## intermetallic Ti6PdCd2 (space group I4/mmm), non-spin-polarized
DFT-r2SCAN results
volume: 17 A^3/atom

## intermetallic ZrNb5Ru4 (space group P2/m), non-spin-polarized
DFT-r2SCAN results
volume: 16 A^3/atom

## lithium beryllium sulfide Li2BeS2 (space group Fdd2)
r2SCANh results
volume: 15 A^3/atom

## Cd3FeO16S4 (space group Pm)
DFT-PBEsol results
volume: 12 A^3/atom

## nickel tin sulfide Ni3Sn2S2 (space group I2_13)
DFT-r2SCAN results
volume: 17 A^3/atom
observed: Ni3Sn2S2 (R-3m): volume 16.25 Å³/atom (diffraction)

## OsOCl2 (space group Immm)
r2SCAN+rVV10 results
volume: 18 A^3/atom

## NdAlSi (space group I41md)
DFT-PBE results
volume: 22 A^3/atom

## U2BeSi4B3 (space group Pmm2)
DFT-r2SCAN results
volume: 13 A^3/atom

## CuPdO2 (space group Pmna)
DFT-r2SCAN results
volume: 12 A^3/atom

## Cu3Mo4O12 (space group Im-3)
DFT-PBEsol results
volume: 11 A^3/atom

## BBrF3Rb (space group C2/m)
r2SCAN+rVV10 results
volume: 20 A^3/atom

## F2Ra2Te (space group P4/mmm)
r2SCANh results
volume: 29 A^3/atom

## Cu4Mn5F18 (space group C2)
DFT-r2SCAN results
volume: 12 A^3/atom

## NaAlVO4 (space group Cmc21)
DFT-PBEsol results
volume: 9 A^3/atom

## sodium telluride Na3Te (space group Pm-3m)
DFT-PBE results
volume: 29 A^3/atom

## LiAcTeF2 (space group R-3m)
DFT-HSE06 results
volume: 20 A^3/atom